Computed values

According to PBE, Sn2PtSSe5 [Cm] has a calculated min. direct gap of 0.869 eV.
At the HSE06@PBE level, a 2D sheet of orthorhombic Sb2Se3 (1-layer) shows a calculated min. direct gap of 1.290 eV. Experiment gives bulk Sb2Se3 (orthorhombic, Pnma) a smallest direct gap of 1.17 eV (298 K).
According to PBE, the (100) surface of GeSe2 [Fdd2] (12.8 Å film) has a calculated min. direct gap of 1.166 eV. Experiment gives bulk GeSe2 (P21/c) a band gap of 2.5 eV (crystalline).
At the HSE06@PBE level, the (11-20) surface of GaAl2N3 [P3m1] (4.7 Å film) shows a calculated min. direct gap of 2.812 eV. As measured, GaAl2N3 (alloy, P63mc) has a band gap of 4.87 eV (film, optical transmittance and reflectance).